Computed values

crystal & space group & theory & result & experimental value \\
\hline
trigonal BaInBi & P3m1 & r2SCAN+rVV10 & net magnetic moment μ 0.0 μ_B/atom & - \\
monoclinic BaTi(AsO4)2 & C2/m & r2SCAN+rVV10 & net magnetic moment μ 0.0 μ_B/atom & - \\
monoclinic SrAlF5 & P21/c & r2SCAN & cell volume per atom 13 Å3/atom & volume 12.76 Å³/atom (295 K, diffraction) \\
triclinic LuV2O6 & P-1 & r2SCAN+U & ρ 5.89 g/cc; energy above the convex hull of competing phases 65 meV/atom & - \\